First-principles data

[r²SCAN+SOC] Sc8Bi3SbS4 in Fmm2 (remark: doubtful: it includes the strain energy of another functional's geometry): formation energy = -1.43 eV per atom
[r²SCAN+D3(BJ)] Hf3Ti2S5Se5 in Cm, sheet, 1 layer: mean distance to the nearest neighbour = 2.513 Å, height between the outermost atoms = 3.271 Å, lattice constant a = 3.621 Å, lattice constant b = 31.23 Å
[PBEsol] strontium calcium zinc silicide (SrCa2Zn2Si2) in R-3m, neutral Ca interstitial (Ca_i), 28-atom simulation cell: density of states within about 0.4 eV of the Fermi level = 0.478 states/eV per atom
[HSE06] Ta in Im-3m, (311) surface, 6.4 Å film: density of states within about 0.2 eV of the Fermi level = 0.796 states/eV per atom
[r2SCAN] Hg3Zn2Te5 in Cm, Ga substituting for Zn, 1 in 6 (remark: doubtful): substitution energy = 0.94 eV
[PBEsol] rubidium nickel hydride (Rb2NiH4), film with its surfaces parallel to the (100) planes, ~9 Å thick, indexed on the ordered crystal's axes: lattice constant a = 5.862 Å, lattice constant b = 7.837 Å, height between the outermost atoms = 7.800 Å
[r2SCAN] Ba3SSe2 in P-3m1, neutral Se vacancy, 24-atom cell (remark: doubtful: the moment doesn't fit the electron count, so bands are partly filled on this k-mesh): calculated widest gap near the Fermi level = 1.526 eV, calculated gap between filled and empty levels = 0.000 eV
[r²SCAN+rVV10] Hf2AgCu in P4mm, Zn substituting for Ag, 1 in 8: density of states within about 0.4 eV of the Fermi level = 0.476 states/eV per atom
[r2SCAN] Sr-Cu-Sn compound SrCuSn2 in Cmcm: volume = 25.4 Å³ per atom [measured: volume 25.24 Å³/atom (diffraction)]
[HSE06] Co-Ni-Ga compound Co5NiGa6 in Cmmm, (010) surface, 6.0 Å thin film (remark: doubtful: it includes the strain energy of another functional's geometry): surface energy = 1.03 J/m²
[PBEsol] Co3Pt2Cu3 in Pmmm: density of states within about 0.4 eV of the Fermi level = 1.119 states/eV per atom, spin polarisation near the Fermi level = -67.45 %, largest spin moment on one atom = 1.843 μB
[WC] β-Li3TaO4 in C2/c (remark: doubtful: it includes the strain energy of another functional's geometry): formation energy = -2.72 eV per atom
[r2SCAN] Ba-Pd-Au-Sn compound Ba2Pd4AuSn3 in P-4m2: lattice constant a = 4.731 Å, lattice constant c = 10.77 Å
[r2SCAN] Cu2HgGeS3Se in Cm, (010) surface, 11.7 Å film: calculated band gap = 0.77 eV
[LDA] potassium lithium mercury fluoride (KLiHgF6) in P312, neutral He at an interstitial site (He_i), 27-atom supercell, referenced to the pure elements (remark: doubtful: it includes the strain energy of another functional's geometry): formation energy = 0.02 eV
[HSE06] NiPt in P3m1, (11-20) surface, 4.0 Å film: work function = 4.45 eV